Computed values

We ran r²SCAN on Ni4Pt3Zn in C2 and found that its PDOS(EF) of nickel 3d orbitals per eV per atom of Ni is 1.32, its PDOS(EF) of platinum 5d orbitals per eV per atom of Pt is 0.61 and its PDOS(EF) of zinc 3d orbitals per eV per atom of Zn is 0.011. We ran r²SCAN on Ca2Pd3Ga5 in Ibam and found that its interband contribution to ε2 at 3 eV is 8.0 and its interband contribution to ε2 at 5 eV is 6.5. When monoclinic Au3AgY in P21/m, monoclinic is calculated with r²SCAN, the CIELAB lightness is 80, the a* value is -1, the colour coordinate b* is 8 and the C*ab is 8. When Sc2Rh5InGe2 in P4/mbm is calculated with r²SCAN, the EFG Vzz (Sc) is -1.80 ×10²¹ V/m², the quadrupole asymmetry parameter for scandium is 0.54, the absolute value of the nuclear quadrupole coupling constant of scandium is 9.59 MHz, the highest ν_NQR(Sc) is 1.99 MHz, the EFG Vzz (In) is -0.14 ×10²¹ V/m² and the quadrupole asymmetry parameter for indium is 0.00. We ran r²SCAN on orthorhombic ZnAgLiF4 in Imma, orthorhombic and found that its E_hull is 63 meV per atom, its E_coh is 3.64 eV per atom and its crystallographic density Dx is 4.81 g/cc. We ran r²SCAN on the 121Sb Mössbauer spectrum of Ti6RuSb2 in P-62m and found that its antimony isomer shift referenced to InSb is 2.07 mm/s, its antimony nuclear quadrupole coupling e²Qq is -2.60 mm/s, its EFG Vzz (Sb) is 5.93 ×10²¹ V/m² and its quadrupole asymmetry parameter for antimony is 0.01. We ran r²SCAN on Sr2NiPt4Si3 in P-4m2 and found that its EFG Vzz (Sr) is 1.55 ×10²¹ V/m², its quadrupole asymmetry parameter for strontium is 0.42, its absolute value of the nuclear quadrupole coupling constant of strontium is 11.4 MHz, its highest ν_NQR(Sr) is 1.87 MHz, its EFG Vzz (Ni) is -3.23 ×10²¹ V/m² and its quadrupole asymmetry parameter for nickel is 0.53. When orthorhombic BaV2O8Se in Pnma, orthorhombic is calculated with r2SCAN shifted to the HSE06 gap, the long-wavelength refractive index is 2.09, the ε∞ is 4.37, the index of refraction n for 589 nm light is 2.18, the birefringence in the long-wavelength limit is 0.061, the optical birefringence at 589 nm is 0.098 and the Abbe number Vd is 16. We ran r²SCAN on orthorhombic BiSn4Ba in Immm, orthorhombic and found that its EFG Vzz (Bi) is -54.8 ×10²¹ V/m², its quadrupole asymmetry parameter for bismuth is 0.36, its absolute value of the nuclear quadrupole coupling constant of bismuth is 560 MHz and its highest ν_NQR(Bi) is 92.3 MHz. When monoclinic BaAsS2 in C2, monoclinic is calculated with r2SCAN+rVV10, the electron effective mass along a direction 2° from [100] is 0.31 m_e, the electron effective mass me* along the b direction is 0.38 m_e and the effective electron mass at 2° to the ab-plane normal is 1.3 m_e. When C49H26 in P1 is calculated with r2SCAN+rVV10, the atomic volume is 9.9 Å³ per atom. When it is measured, the volume is 10.42 Å³/atom (120 K, diffraction). We ran HSE on cubic Ga4Sb3As in P-43m, cubic and found that its theoretical band gap is 0.47 eV. In experiments on GaAs0.25Sb0.75 (alloy, F-43m), the band gap is 0.68 eV (polycrystal, 300 K, optical). We ran r²SCAN on rhombohedral Pd3Ca2As in R-3m, rhombohedral and found that its interband contribution to ε2 at 3 eV is 7.2 and its interband contribution to ε2 at 5 eV is 5.5. When rhombohedral FeV3P6O24 in R3, rhombohedral is calculated with r2SCAN+U, the in-plane electron effective mass m*ab is 8.8 m_e and the effective electron mass in the c direction is 9.5 m_e. We ran r2SCAN+U+rVV10 on trigonal MnAgTlBr6 in P312, trigonal and found that its manganese 3d band centre (filled states only, Fermi level at zero) is -3.73 eV, its per-atom electron population of the occupied Br(4p) states is 5.4 and its bromine 4p band centre (filled states only, Fermi level at zero) is -2.27 eV. We ran r2SCAN+U+rVV10 on rhombohedral VMgI6 in R-3m, rhombohedral and found that its EFG Vzz (Mg) is -0.20 ×10²¹ V/m², its quadrupole asymmetry parameter for magnesium is 0.00, its absolute value of the nuclear quadrupole coupling constant of magnesium is 0.961 MHz, its highest ν_NQR(Mg) is 0.288 MHz, its EFG Vzz (V) is -7.58 ×10²¹ V/m² and its quadrupole asymmetry parameter for vanadium is 0.00. When trigonal Bi2Ge2Se5 in P-3m1, trigonal is calculated with r2SCAN+rVV10, the per-atom electron population of the occupied Bi(6s) states is 2.0, the Bi 6s-band center vs. VBM (occupied states) is -10.71 eV, the per-atom electron population of the occupied Bi(6p) states is 2.4, the per-atom electron population of the occupied Ge(4s) states is 1.9, the Ge 4s-band center vs. VBM (occupied states) is -6.94 eV and the per-atom electron population of the occupied Ge(4p) states is 1.9. We ran r²SCAN on tetragonal HfAc2O2N2 in I4/mmm, tetragonal and found that its mh* (ab plane) is 0.31 m_e and its hole effective mass along the c axis is 31 m_e. We ran r2SCAN shifted to the HSE06 gap on monoclinic ZrF4 in P21/c, monoclinic and found that its refractive index nb at 589 nm is 1.61, its index of refraction at 589 nm along a principal axis tilted 15° from a is 1.62 and its principal index of refraction at λ = 589 nm with vibration direction 31° from c is 1.63. As measured, ZrF4 (monoclinic, C2/c) has a refractive index of 1.59 (at 589 nm, single value). We ran r2SCAN shifted to the HSE06 gap on Cs3LiP2O7 in C2221 and found that its real part of the refractive index for E ∥ a at 589 nm is 1.62, its refractive index nb at 589 nm is 1.63 and its index of refraction for c-polarized light (589 nm) is 1.62. When orthorhombic PdRb2IBr3 in Amm2, orthorhombic is calculated with r2SCAN+rVV10, the energy separation between the two highest valence bands is 0.22 eV. When Ti4AuC2P in P-6m2 is calculated with r²SCAN, the closest Ti–C contact distance is 2.13 angstrom, the closest Ti–P contact distance is 2.50 angstrom and the closest Ti–Au contact distance is 2.84 angstrom. We ran r²SCAN on tetragonal AlRhSc2 in P4/mmm, tetragonal and found that its closest Sc–Rh contact distance is 2.79 angstrom and its closest Sc–Al contact distance is 2.92 angstrom. When trigonal CdCu2Cs3Br9 in P-3m1, trigonal is calculated with r2SCAN+U+rVV10, the reflectivity at 450 nm is 8 %, the reflectivity at 550 nm is 2 %, the reflectivity at 633 nm is 5 % and the reflectivity at 650 nm is 10 %. When Ba8PtAu3 in C222 is calculated with r²SCAN, the mean Bader charge on barium atoms is 0.86 e, the mean Bader charge on platinum atoms is -1.89 e and the mean Bader charge on gold atoms is -1.67 e. We ran r2SCAN+rVV10 on triclinic C30H24Cl2N8O2 in P-1, triclinic and found that its electron effective mass along a direction 13° from [100] is 3.1 m_e and its electron effective mass m* along a direction tilted 14° from the reciprocal axis b* is 9.5 m_e. When tetragonal Zn8Ni4Zr in I4/mmm, tetragonal is calculated with r²SCAN, the ρλ product along the least favorable axis is 15.8 ×10⁻¹⁶ Ω m². We ran r²SCAN on rhombohedral ZnAu2NiSc4 in R-3m, rhombohedral and found that its interband contribution to ε2 at 3 eV is 7.9 and its interband contribution to ε2 at 5 eV is 8.1. We ran r²SCAN on monoclinic Ca3Sr4Ba3 in Pm, monoclinic and found that its density of states at the Fermi level is 0.73 per eV per atom. When trigonal Bi2Zr4AsP in P-3m1, trigonal is calculated with r²SCAN, the total DOS at the Fermi energy calculated with SOC is 0.28 per eV per atom. We ran r2SCAN+rVV10 on cubic BiSn3 in Fm-3m, cubic and found that its CIELAB lightness is 92, its a* value is 1, its colour coordinate b* is -3 and its C*ab is 4. When triclinic Pt2Rh5Ru2 in P-1, triclinic is calculated with r²SCAN, the unscreened free-electron (Drude) plasma energy is 6.07 eV, the minimum unscreened plasma energy over polarizations is 5.79 eV, the energy of the lowest plasmon mode is 9.00 eV, the localised surface plasmon Q factor (−ε1/ε2) for 633 nm light is 1.0, the solar absorptance of an opaque sample is 17 % and the luminous transmittance of a 10 nm thick film is 9 %.